ordered MgS₀.₂₅Se₀.₇₅ (space group #221)
functional: LDA
calculated bandgap: 1.77 eV

fluorite-type AuAl₂, -1% biaxial strain in the (111) plane
functional: PET-OMat-S (machine-learned potential)
atomic volume: 18.4 Å^3/atom
observed: unstrained AuAl2 (Fm-3m): volume 18.00 Å³/atom (diffraction)

ordered Zr₀.₅Ti₀.₅Cl₃ (space group #225)
functional: PBEsol
remark: not the ground state
Debye temperature derived from elastic moduli: 341.9 K

NaCa₂BiO (space group #123)
functional: WC
enthalpy of formation: -1.70 eV per atom

TiSnPtS₆ (space group #146)
functional: HSE06+D3(BJ)
calculated bandgap: 1.18 eV

Sc₃Sb₂ (space group #166)
functional: PET-OMAD-S (machine-learned potential)
remark: without LO-TO splitting
maximum zone-center phonon frequency (no LO-TO splitting): 286 cm^-1

Cs₂TlGaCl₆ (space group #225)
functional: GW (G₀W₀@r2SCAN)
calculated bandgap: 4.65 eV

InGa₂BAs₂P₂ (space group #8)
functional: r2SCAN
enthalpy of formation: -0.23 eV per atom

ordered SnTe₀.₇₅Se₀.₂₅ (space group #5)
functional: HSE06
density of states within about 0.2 eV of the Fermi energy: 0.160 states/eV per atom

Ca₃Al₂As₄ (space group #15)
functional: HSE06
calculated smallest valence-to-conduction band gap at the same k-point: 1.725 eV

W₃Sn (space group #223)
functional: SCAN+rVV10
density of states within about 0.2 eV of the Fermi energy: 0.480 states/eV per atom

C15 NdIr₂
functional: PBEsol+SOC
magnetic moment per atom: 0.98 μ_B/atom
observed: saturation moment per atom 0.533 μB (MgCu2 type, 0 K)